First-principles data

hybrid DFT (HSE06) run on anticotunnite dilithium oxide, Fe incorporated on the Li sublattice (FeLi) (3-fold site), 1 in 16 (remark: doubtful) finished: theoretical widest gap near the Fermi level = 2.792 eV; vs measured: undoped Li2O (Fm-3m): band gap = 8.0 eV
WC run on Ag5In3 [P3m1], neutral Ag vacancy (site 4 of 5), 32-atom cell, Ag-rich (remark: doubtful: it includes the strain energy of another functional's geometry) finished: formation energy = 0.81 eV
DFT-LDA run on ordered Ga0.8Al0.2As [I-4], Pb incorporated on the Al sublattice (PbAl), 1 in 4 (remark: doubtful) finished: substitution energy = 1.82 eV
DFT (r2SCAN) run on Mn-Co-Pt-Ni compound MnCoPt2Ni2 [P2/m], (001) slab, 12.7 Å film finished: magnetic moment = 1.35 μB per atom
LDA+SOC run on UPS [P4/nmm], (100) slab, 14.8 Å film (remark: doubtful: it includes the strain energy of another functional's geometry) finished: surface energy = 1.59 J/m²
vdW-DF2 run on ordered InSe0.75S0.25 [P2/m] (remark: doubtful: it includes the strain energy of another functional's geometry) finished: formation energy = -0.47 eV per atom
DFT (PBEsol) run on K3NiO2 [P42/mnm] finished: volume = 20.7 Å³ per atom; vs measured: K3NiO2 (P41212): volume = 21.34 Å³/atom (diffraction)
optB86b-vdW run on Ca2MgPd3As4 [P-4m2] finished: density of states within about 0.4 eV of the Fermi level = 0.362 states/eV per atom
DFT (PBEsol) run on Zr2CoNi [P21/m], (010) surface, 6.0 Å film finished: work function = 4.07 eV
DFT (r2SCAN) run on Sr4Ca4SiGe3 [I4mm] (remark: doubtful: the differences between the cells may be largely numerical noise or rounding) finished: shear modulus (Hill average) = 20.12 GPa, Young's modulus (Hill average) = 50.36 GPa
MACE-MPA-0 (machine-learned potential) run on titanium ruthenium arsenide Ti5Ru6As [Immm] finished: formation energy = -0.70 eV per atom
HISS run on scandium(III) iodide [R-3], two-dimensional structure, 2 layers finished: electron affinity = 3.56 eV
DFT-LDA run on Sb2Se [P-3m1], Pb incorporated on the Sb sublattice (PbSb) (site 3 of 3), 1 in 24 (remark: doubtful: it includes the strain energy of another functional's geometry) finished: substitution energy = 0.29 eV
vdW-DF2 run on Zr6AgIn [Pm-3], Ga substituting for In, 1 in 4 (remark: doubtful: it includes the strain energy of another functional's geometry) finished: substitution energy = -0.45 eV
DFT-LDA run on ordered Ga0.875Al0.125As [Cmm2], C incorporated on the As sublattice (CAs) (site 1 of 4), 1 in 16 (remark: doubtful: it includes the strain energy of another functional's geometry) finished: substitution energy = 2.49 eV
DFT (r2SCAN) run on Mg-Zn-Sn compound Mg3Zn2Sn [P4/mmm], (110) slab, 9.4 Å film finished: surface energy = 0.65 J/m²
DFT (r2SCAN) run on Sc-Cu-Sn compound Sc3Cu4Sn2 [P31m], neutral antisite Sn on the Sc sublattice (SnSc), 27-atom cell, from the pure elements finished: formation energy = 2.26 eV
r²SCAN+D3(BJ)-ATM run on BaLa2ZnO5 [I4/mcm], Au substituting for Zn, 1 in 4 finished: substitution energy = 4.45 eV
DFT (PBEsol) run on BaCuSbSe3 [P21/m] finished: lowest optical phonon at the zone centre (negative if imaginary) = 37.07 cm⁻¹
DFT (r2SCAN) run on cobalt germanide Co3Ge2 [C2/m] finished: volume = 12.5 Å³ per atom
MACE-MPA-0 (machine-learned potential) run on UCrO4 [P21/c], (001) surface, 8.0 Å film finished: surface energy = 0.69 J/m²
r²SCAN+rVV10 run on Si2CGe [Pmm2], Sn incorporated on the Si sublattice (SnSi) (site 6 of 6), 1 in 24 finished: substitution energy = 1.35 eV
DFT (PBEsol) run on MgInBr3 [Pnma], (010) surface, 7.8 Å film finished: electron affinity = 3.16 eV
hybrid DFT (HSE06) run on Sc-Rh-Pt compound Sc3RhPt3 [R-3], Pd incorporated on the Rh sublattice (PdRh) (14-fold site), 1 in 4 finished: substitution energy = -0.26 eV
DFT (r2SCAN) run on ordered ZnS0.375Se0.625 [R3m], neutral Se vacancy (VSe) (site 4 of 5), 48-atom cell, from the pure elements finished: formation energy = 3.81 eV
DFT (PBEsol) run on Y2ScIn3Se6 [C2/m] (remark: without LO-TO splitting) finished: highest zone-center phonon = 228 cm⁻¹
optB88-vdW run on BaMnO3 [R3m], neutral O vacancy (site 1 of 3), 30-atom cell finished: net spin moment of the cell = 6 μB, largest spin moment on one atom = 3.214 μB
SOGGA run on In5GaSe3S3 [P3m1], Pb incorporated on the Ga sublattice (PbGa), 1 in 4 (remark: doubtful: the moment doesn't fit the electron count, so bands are partly filled on this k-mesh) finished: net spin moment of the cell = 0.653 μB, largest spin moment on one atom = 0.080 μB
r²SCAN+rVV10 run on zinc silicon nitride [R3m], neutral native Zn interstitial (Zn_{i}), 28-atom cell finished: theoretical widest gap near the Fermi level = 1.798 eV, theoretical gap between filled and empty levels = 1.798 eV
DFT (r2SCAN) run on Ta-Pd compound Ta3Pd2 [I4/mmm], Au incorporated on the Pd sublattice (AuPd), 10% Au finished: lattice constant a = 3.290 Å, lattice constant c = 15.51 Å, mean distance from the doped site to its 14 nearest neighbours = 2.973 Å, change in volume per atom = 0.558 %
DFT-LDA run on V-Cr compound V3Cr5 [P4/mmm] (remark: doubtful: it includes the strain energy of another functional's geometry) finished: formation energy = -0.07 eV per atom
DFT (PBEsol) run on YGeS [I4/mmm], Bi incorporated on the Ge sublattice (BiGe), 1 in 10 finished: density of states within about 0.4 eV of the Fermi level = 0.350 states/eV per atom